First-principles data

alpha-copper(I) thiocyanate; LDA; formation energy 0.1 eV per atom
thallium cadmium sulfate (space group P2<sub>1</sub>3); PBEsol; formation energy -1.4 eV per atom
Pr2Te4O11 (space group C2/c); SCAN; formation energy -2.0 eV per atom
lithium perchlorate (space group Pnma); PBE; formation energy -0.5 eV per atom; vs expt.: formation enthalpy = -380.7 kJ/mol (298 K)
osmium dioxide (space group P4<sub>2</sub>/mnm); PET-OMat (a learned potential that was trained on PBE), at its own relaxed structure and not DFT's; formation energy -0.9 eV per atom; vs expt.: formation enthalpy = -294.55 kJ/mol (298 K)
tetragonal thallium monoselenide; PBE+D3; formation energy -0.3 eV per atom; vs expt.: formation enthalpy = -14.57 kcal/mol, or -0.3159 eV/atom (298 K)
chalcopyrite ZnGeAs2 (space group I-42d); r2SCAN+D3; formation energy -0.2 eV per atom; vs expt.: formation enthalpy = -73.2 kJ/mol
ScNi (space group Pm-3m); LAK; formation energy -0.4 eV per atom; vs expt.: formation enthalpy = -0.463 eV per atom (give or take 0.024, by direct synthesis calorimetry)
tetragonal PbTiO3 (space group P4mm); vdW-DF-cx; formation energy -2.4 eV per atom; vs expt.: formation enthalpy = -1195 kJ/mol (298 K)
Magnéli phase V<sub>5</sub>O<sub>9</sub> (space group P-1); optB88-vdW; formation energy -2.6 eV per atom; vs expt.: formation enthalpy = -3393 kJ/mol, or -2.512 eV/atom (powder, 298.15 K, combustion calorimetry)
rutile zinc fluoride (space group P4<sub>2</sub>/mnm); vdW-DF-cx; formation energy -2.3 eV per atom; vs expt.: formation enthalpy = -764.4 kJ/mol (298 K, fluorine bomb calorimetry)
NaCrSi2O6 (space group C2/c); r2SCAN; formation energy -2.8 eV per atom
Co2TiGa (space group Fm-3m); vdW-DF2; formation energy -0.4 eV per atom; vs expt.: formation enthalpy = -216.8 kJ/mol (powder, 298 K, high-temperature direct synthesis calorimetry)
L12 trinickel aluminide; r2SCAN+D4; formation energy -0.4 eV per atom; vs expt.: formation enthalpy = -160 kJ/mol (give or take 0.017, at room temperature, by solution calorimetry)
Na<sub>2</sub>In<sub>2</sub>GeSe<sub>6</sub> (space group Cc); PBE; formation energy -0.7 eV per atom
CsTmCdTe3 (space group Cmcm); revPBE+D3; formation energy -1.0 eV per atom
β-yttrium fluoride; rev-vdW-DF2; formation energy -4.3 eV per atom; vs expt.: formation enthalpy = -1718.8 kJ/mol, or -4.4535 eV/atom (298 K)
FeOCl (space group Pmmn); r2SCAN+U+rVV10; formation energy -1.4 eV per atom; vs expt.: formation enthalpy = -411 kJ/mol, or -1.42 eV/atom (powder, 298.15 K, HCl solution calorimetry)
spinel ZnCr<sub>2</sub>Se<sub>4</sub>; MS2; formation energy -0.8 eV per atom
green phase Er211; revPBE; formation energy -2.6 eV per atom
sodium lutetium sulfide (space group R-3m); PBE+D3; formation energy -1.9 eV per atom
MgCu2-type ZrV<sub>2</sub>; BLYP; formation energy 0.0 eV per atom
alpha-VIr; BLYP; formation energy -0.6 eV per atom
monoclinic cesium dihydrogen phosphate (space group P2<sub>1</sub>/m); B3LYP; formation energy -1.9 eV per atom; vs expt.: formation enthalpy = -374 kcal/mol (298 K)